DFT results

## Ga4AlN5 (R-3m, No. 166)
optB88-vdW results
remark: doubtful: it includes the strain energy of another functional's geometry
formation energy: -0.50 eV per atom

## InGaAl2AsSb3 (Pm, No. 6)
DFT-r2SCAN results
volume: 28.9 Å³ per atom

## niobium monoarsenide (Fm-3m, No. 225)
PET-OMat-S (machine-learned potential) results
volume: 18.5 Å³ per atom
lab value: NbAs (I41md): volume = 17.39 Å³/atom (diffraction)

## Hf4Al2CN (P-3m1), -0.8% biaxial strain in the (0001) plane
PET-OMat-S (machine-learned potential) results
volume: 16.1 Å³ per atom

## SiSn (R3m, No. 160)
WC results
remark: doubtful: the gap is so narrow that the bands may be inverted
hole effective mass m_h* harmonically averaged over directions: 0.062 m₀

## Li3Cr3TiO8 (C2/m)
PBE+U results
magnetic moment per atom: 0.20 μB per atom

## PtNi7Ge7Si (Cm), -0.8% biaxial strain in the (001) plane
SevenNet-0 (machine-learned potential) results
energy relative to the unstrained structure: 0.469 meV per atom
half-trace of the in-plane stress tensor (compression negative): -0.660 GPa

## SrCaHf2O6 (P4mm, No. 99)
DFT-r2SCAN results
volume: 13.8 Å³ per atom